First-principles data

K2Mg(CO3)2 [R-3m] was studied in optB86b-vdW, where its lattice constant a equals 5.178 Å and its lattice constant c equals 17.056 Å. When it is measured, a = 5.155, c = 17.31 Å (298 K, synchrotron powder XRD).

barite-type BaCrO₄ was studied in optB86b-vdW, where its lattice constant a equals 9.074 Å, its lattice constant b equals 5.511 Å and its lattice constant c equals 7.303 Å. Experimentally, it has a = 9.117, b = 5.526, c = 7.335 Å (powder X-ray diffraction at ambient conditions, on the paper's own axes).

karrooite (MgTi₂O₅) [Cmcm] was studied in vdW-DF-cx, where its lattice constant a equals 3.732 Å, its lattice constant b equals 9.732 Å and its lattice constant c equals 10.023 Å. Experimentally, it has a = 3.745, b = 9.749, c = 9.991 Å (powder XRD, on the paper's own axes).

Within optB88-vdW, Cs2CuNbSe4 [Fddd] is found to have a lattice constant a of 5.821 Å, a lattice constant b of 14.493 Å and a lattice constant c of 25.305 Å. Experiment gives it a = 5.804, b = 14.486, c = 25.418 Å (293 K, diffraction, on the paper's own axes).

Within LAK, body-centered cubic Ba is found to have a lattice constant a of 5.158 Å. Measurements on it find a = 5.019 Å (cubic).

Cs₂Hg₆S₇ [P4₂nm] was studied in r2SCAN+D3, where its lattice constant a equals 14.036 Å and its lattice constant c equals 4.177 Å. In experiments on it, a = 14.063, c = 4.189 Å (tetragonal, 215 K).

Within vdW-DF3-opt2, NdVO₄ [I4₁/amd] is found to have a lattice constant a of 7.354 Å and a lattice constant c of 6.436 Å. Experiment gives it a = 7.331, c = 6.436 Å (powder).

Within BEEF-vdW, GdAl₂ [Fd-3m] is found to have a lattice constant a of 7.917 Å. When GdAl2 (Fd-3m) is measured, a = 7.902 Å (MgCu2 type, X-ray diffraction).

Within r2SCAN+D4, NaCl-type LiBr is found to have a lattice constant a of 5.454 Å. When it is measured, a = 5.49 Å (NaCl structure, x-ray diffraction).

Within DFT (PBE), Na₂In₂SiS₆ [Cc] is found to have a lattice constant a of 12.146 Å, a lattice constant b of 8.009 Å, a lattice constant c of 12.463 Å and a cell angle β of 108.14 degrees.

VOCl [Pmmn] was studied in rev-vdW-DF2, where its lattice constant a equals 3.267 Å, its lattice constant b equals 3.746 Å and its lattice constant c equals 7.909 Å. In the lab, VOCl (Pmmn) shows a = 3.77, b = 3.297, c = 7.907 Å (orthorhombic Pmmn, paramagnetic, 150 K, neutron powder diffraction, on the paper's own axes).

Within r2SCAN+D4, NaAsSe₂ [Pbca] is found to have a lattice constant a of 5.825 Å, a lattice constant b of 24.172 Å and a lattice constant c of 11.862 Å. In experiments on it, a = 5.83, b = 24.27, c = 11.82 Å (diffraction, on the paper's own axes).